Simulation summary

Within optB88-vdW, SrPdIn3Ga [Cm] is found to have a density of states within about 0.4 eV of the Fermi energy of 0.401 states/eV per atom.

ordered Mg0.25Cd0.5Hg0.25S [P3m1] was studied in PET-OMat-S (machine-learned potential), where its Voigt–Reuss–Hill shear modulus equals 17.52 GPa, its VRH Young's modulus equals 47.30 GPa, its c11 equals 76.82 GPa, its c12 equals 43.75 GPa, its c13 equals 37.03 GPa and its c33 equals 83.68 GPa.

Within mBEEF, BaPt3Cu2 [P6/mmm] (remark: doubtful: it includes the strain energy of another functional's geometry) is found to have an enthalpy of formation of -0.56 eV/atom.

Within HSE06 hybrid DFT, ordered Mg0.25Zn0.75O [Pmc2_1] (strained +1.5% in shear between [010] and [001]) is found to have a theoretical minimum vertical band gap of 3.019 eV. When Mg0.25Zn0.75O (alloy, P63mc) is measured, the band gap is 3.83 eV (film, optical absorption).

Eu2SiN2O2 [P-3m1] was studied in r2SCAN meta-GGA, where its volume per atom equals 16.0 Å³/atom.

Within GW (G0W0 from LDA), ordered In0.5Al0.5P0.5As0.5 [Pmm2] is found to have a theoretical minimum vertical band gap of 1.498 eV.

Ba3Ag3Cd2InGe6 [F222] was studied in DFT (PBEsol), where its enthalpy of formation equals -0.40 eV/atom.

Within DFT (PBEsol), Co6Ag [C2/m] (on the lattice of Co6Cu) is found to have a magnetic moment of 1.36 μ_B/atom.

Within GLLB-SC, CTl4Cl6O [R3m] is found to have a theoretical E_gap of 1.87 eV.

Within DFT-LDA, Ba2PtNiO6 [Fm-3m] is found to have a theoretical E_gap of 0.00 eV.

Within r²SCAN+rVV10, Au4InSn2Sb [I4/mmm] is found to have a density of states within about 0.2 eV of the Fermi energy of 0.404 states/eV per atom.

Within DFT (PBEsol), NbCo2Ag [Pm-3m] (remark: doubtful: two programs disagree under PBEsol) is found to have a refractive index at a wavelength of 589 nm of 3.528 and an extinction coefficient k at 193 nm of 2.179.

Within PET-OMat-S (machine-learned potential), Ga8NAs4Sb3 [R3m] is found to have an enthalpy of formation of -0.11 eV/atom.

La2Fe17 [R-3m] ((0001)-plane biaxial strain: +2%) was studied in HSE06 hybrid DFT, where its magnetic moment equals 2.38 μ_B/atom.

Within PBEsol+U, SmNiRuGe2 [I-4m2] is found to have a magnetic moment of 1.21 μ_B/atom.

ZrCo6Ge4Si2 [P-6m2] ((0001)-plane biaxial strain: +1%) was studied in DFT (PBEsol), where its density of states within about 0.4 eV of the Fermi energy equals 0.704 states/eV per atom, its strain energy equals 2.768 meV per atom and its direction-averaged in-plane stress σip (positive for tension) equals 3.613 GPa.

BaRu3Ni2 [P6/mmm] was studied in HSE06 hybrid DFT, where its density of states within about 0.2 eV of the Fermi energy equals 0.745 states/eV per atom.

Within DD-r²SCANH, ordered Cs1.5Li1.5As [R-3m] is found to have a theoretical E_gap of 2.17 eV.

Within DFT-LDA, K2ZrTaC6 [Fm-3m] (remark: doubtful) is found to have a density of states within about 0.2 eV of the Fermi energy of 0.606 states/eV per atom.

Mg3MoN4 [Pmn2_1] ((010)-plane biaxial strain: -0.75%) was studied in MS-B86bl, where its theoretical E_gap equals 3.41 eV.

Within r2SCAN meta-GGA, Hf6GeAs2 [P3] is found to have a unit-cell parameter a of 7.225 angstrom, a c-axis length of 7.596 angstrom, a density of 12.51 g/cm^3 and a nearest-neighbor distance averaged over all atoms of 2.748 angstrom.

Within WC, La2Ni2Ag [Cmmm] is found to have a volume per atom of 21.0 Å³/atom.

MoS2 [R-3m] was studied in HSE06+D3(BJ), where its volume per atom equals 16.3 Å³/atom. Experimentally, MoS2 (R3m) has a volume of 17.61 Å³/atom (diffraction).

Ba3RhC3N3 [P6_3/m] (uniaxially strained by +1.6% along [11-20]) was studied in DFT (PBEsol), where its volume per atom equals 21.2 Å³/atom.